AuAlS<sub>2</sub> (C2/c); PET-OMat-S (machine-learned potential) (remark: without LO-TO splitting); highest optical phonon frequency at Γ: 433 cm⁻¹
Cd<sub>2</sub>Si<sub>2</sub>AsP<sub>3</sub> (C2), fixed Cd<sub>2</sub>Ge<sub>2</sub>AsP<sub>3</sub> cell; DFT-r2SCAN (remark: without LO-TO splitting); highest optical phonon frequency at Γ: 434 cm⁻¹
Sr<sub>2</sub>Ag<sub>2</sub>AsPO<sub>8</sub> (Amm2), -1% uniaxial strain parallel to [010]; DFT-PBEsol (remark: without LO-TO splitting); highest optical phonon frequency at Γ: 988 cm⁻¹
Mg<sub>3</sub>IrAu<sub>2</sub> (P4/mmm); MACE-MPA-0 (machine-learned potential) (remark: without LO-TO splitting); highest optical phonon frequency at Γ: 289 cm⁻¹
CdInAlSe<sub>3</sub>Te (P1), +1.2% uniaxial strain parallel to [100]; DFT-r2SCAN (remark: without LO-TO splitting); highest optical phonon frequency at Γ: 354 cm⁻¹
Ti<sub>2</sub>TaRh (P4/mmm); DFT-HSE06 (remark: without LO-TO splitting); highest optical phonon frequency at Γ: 296 cm⁻¹
Y<sub>2</sub>AsN (P4/mmm); DFT-r2SCAN (remark: without LO-TO splitting); highest optical phonon frequency at Γ: 287 cm⁻¹
NbSbS (Immm); DFT-PBEsol (remark: without LO-TO splitting); highest optical phonon frequency at Γ: 308 cm⁻¹
AlB3As4 (R3m), at 5 GPa; DFT-PBEsol (remark: without LO-TO splitting); highest optical phonon frequency at Γ: 700 cm⁻¹
MnNiP<sub>4</sub> (P2/m); DFT-HSE06 (remark: without LO-TO splitting); highest optical phonon frequency at Γ: 511 cm⁻¹
Ti<sub>2</sub>HgCl<sub>4</sub> (C2/m), 0.5 GPa; r2SCAN+D3(BJ) (remark: without LO-TO splitting); highest optical phonon frequency at Γ: 404 cm⁻¹
HfAg<sub>2</sub>In (P2/m); PET-OMat-S (machine-learned potential) (remark: without LO-TO splitting); highest optical phonon frequency at Γ: 170 cm⁻¹
RbLaIn<sub>2</sub>I<sub>6</sub> (R3); DFT-PBEsol (remark: without LO-TO splitting); highest optical phonon frequency at Γ: 130 cm⁻¹
PdCu<sub>4</sub>Sb (F-43m), +3.38% shear deformation between [001] and [110]; PET-OMAD-S (machine-learned potential) (remark: without LO-TO splitting); highest optical phonon frequency at Γ: 332 cm⁻¹
VFe3 (Pm-3m), +1% uniaxial strain along [111], other dimensions held; DFT-r2SCAN (remark: doubtful; without LO-TO splitting); highest optical phonon frequency at Γ: 326 cm⁻¹
CeFeGe3 (I4mm), -1% uniaxial strain along [001]; CHGNet 0.3.0 (machine-learned potential) (remark: without LO-TO splitting); highest optical phonon frequency at Γ: 258 cm⁻¹
Ga<sub>2</sub>PSb (C2/m); PET-OMat-S (machine-learned potential) (remark: without LO-TO splitting); highest optical phonon frequency at Γ: 174 cm⁻¹
Al<sub>2</sub>InP<sub>3</sub> (P6<sub>3</sub>22), biaxial ε<sub>∥</sub> = -2.4%, (10-10) plane; PET-OMAD-S (machine-learned potential) (remark: without LO-TO splitting); highest optical phonon frequency at Γ: 371 cm⁻¹
W<sub>5</sub>Mo<sub>3</sub> (Pm); MACE-MPA-0 (machine-learned potential) (remark: without LO-TO splitting); highest optical phonon frequency at Γ: 206 cm⁻¹
Ga<sub>3</sub>Al<sub>2</sub>AsSb<sub>4</sub> (R3m), -2.4% uniaxial strain parallel to [0001]; DFT-PBEsol (remark: without LO-TO splitting); highest optical phonon frequency at Γ: 335 cm⁻¹
cubic pyrochlore Ca<sub>2</sub>Ta<sub>2</sub>O<sub>7</sub>, 7.5 GPa; DFT-PBEsol (remark: without LO-TO splitting); highest optical phonon frequency at Γ: 938 cm⁻¹
Ta<sub>2</sub>NbVN<sub>4</sub> (P4mm); DFT-PBEsol (remark: not the ground state; doubtful; without LO-TO splitting); highest optical phonon frequency at Γ: 660 cm⁻¹
TaRu<sub>4</sub>Al<sub>3</sub> (P4/mmm); DFT-PBEsol (remark: without LO-TO splitting); highest optical phonon frequency at Γ: 352 cm⁻¹
Cs<sub>2</sub>SnHgBr<sub>6</sub> (R-3); MACE-MPA-0+D3(BJ) (machine-learned potential) (remark: without LO-TO splitting); highest optical phonon frequency at Γ: 130 cm⁻¹
TaN (P-62m), 4 GPa; PET-MAD-S 1.6 (machine-learned potential) (remark: without LO-TO splitting); highest optical phonon frequency at Γ: 730 cm⁻¹
1T-ZrTe<sub>2</sub>, +2% uniaxial strain parallel to [11-20]; rVV10 (remark: without LO-TO splitting); highest optical phonon frequency at Γ: 201 cm⁻¹
Ga<sub>3</sub>AlP<sub>2</sub>Sb<sub>2</sub> (R3m), +2.4% uniaxial strain parallel to [11-20]; DFT-r2SCAN (remark: without LO-TO splitting); highest optical phonon frequency at Γ: 430 cm⁻¹
Ga<sub>7</sub>NAs<sub>6</sub> (R3m); PET-OMat-S (machine-learned potential) (remark: without LO-TO splitting); highest optical phonon frequency at Γ: 550 cm⁻¹
InAl<sub>3</sub>N<sub>3</sub>P (P3m1); DFT-HSE06 (remark: without LO-TO splitting); highest optical phonon frequency at Γ: 748 cm⁻¹
Mg<sub>2</sub>CdZn<sub>2</sub>S<sub>5</sub> (I-4m2); DFT (LDA) (remark: without LO-TO splitting); highest optical phonon frequency at Γ: 421 cm⁻¹
β-Si<sub>3</sub>N<sub>4</sub>; DFT-PBEsol (remark: without LO-TO splitting); highest optical phonon frequency at Γ: 1040 cm⁻¹ [experimental value: highest zone-centre phonon 1045 cm⁻¹ (beta, ceramic, 300 K, micro-Raman)]
Ge<sub>3</sub>Si<sub>7</sub> (Imm2), +0.5% uniaxial strain parallel to [010]; DFT-HSE06 (remark: without LO-TO splitting); highest optical phonon frequency at Γ: 510 cm⁻¹ [experimental value: Ge3Si7 (alloy, Fd-3m): highest zone-centre phonon 499 cm⁻¹ (film, Raman)]